Volume, by material and method

L12 ScIn3 (Pm-3m). In the lab it is 22.18 Å³/atom (diffraction). Calculations give 21.87 Å³/atom with GGA-PBEsol, 23.33 Å³/atom with MACE-MPA-0 (machine-learned potential) and 21.19 Å³/atom with LDA.

Li5Sn2 (R-3m). Measurements give 18.37 Å³/atom (diffraction). Calculations give 18.09 Å³/atom with GGA-PBE, 18.04 Å³/atom with r²SCAN, 17.56 Å³/atom with GGA-PBEsol, 18.29 Å³/atom with PW91 and 16.81 Å³/atom with LDA.

C10H8N2O3S (P-1). In the lab it is 9.97 Å³/atom (293 K, diffraction). Calculations give 9.41 Å³/atom with r2SCAN+rVV10.

Cu3(OH)2F4 (P21/c). In the lab it is 10.08 Å³/atom (diffraction). Calculations give 10.11 Å³/atom with r²SCAN, 10.02 Å³/atom with r2SCAN+U and 9.81 Å³/atom with r2SCAN+U+rVV10.

CsH3P2O7·H2O (P-1). In the lab it is 12.22 Å³/atom (diffraction). Calculations give 12.09 Å³/atom with r²SCAN, 12.19 Å³/atom with GGA-PBEsol and 12.18 Å³/atom with PET-OMat-S+D3(BJ) (machine-learned potential).

LiEuTiO4 (Pbcm). Experiment gives 11.69 Å³/atom (diffraction). Calculations give 11.68 Å³/atom with r²SCAN.

Li4NH (I41/a). Measurements give 9.79 Å³/atom (293 K, diffraction). Calculations give 10.18 Å³/atom with vdW-DF2, 9.663 Å³/atom with GGA-PBE, 9.47 Å³/atom with HSE, 8.971 Å³/atom with LDA and 9.56 Å³/atom with r²SCAN.

YbNiAl2 (Cmcm). Experiment gives 17.04 Å³/atom (293 K, diffraction). Calculations give 17.58 Å³/atom with r²SCAN.

ErTl3 (Pm-3m). In the lab it is 25.32 Å³/atom (diffraction). Calculations give 26.38 Å³/atom with PBEsol+U, 27.01 Å³/atom with GGA-PBE, 26.03 Å³/atom with r²SCAN, 26.02 Å³/atom with GGA-PBEsol and 26.95 Å³/atom with MACE-MPA-0 (machine-learned potential).

TlCu2S2 (I4/mmm). Experiment gives 19.09 Å³/atom (diffraction). Calculations give 19.98 Å³/atom with MACE-MPA-0 (machine-learned potential), 18.74 Å³/atom with r2SCAN+rVV10, 18.29 Å³/atom with GGA-PBEsol, 18.32 Å³/atom with HSEsol and 19.24 Å³/atom with r²SCAN.

CsCl-type HfOs. Experiment gives 16.99 Å³/atom (diffraction). Calculations give 16.76 Å³/atom with PET-OMAD-S (machine-learned potential), 16.68 Å³/atom with GGA-PBEsol, 17.32 Å³/atom with GGA-PBE, 16.91 Å³/atom with r2SCAN+rVV10 and 17.07 Å³/atom with r²SCAN.

MnP3O9 (Pccn). In the lab it is 12.66 Å³/atom (diffraction). Calculations give 12.83 Å³/atom with r2SCAN+U.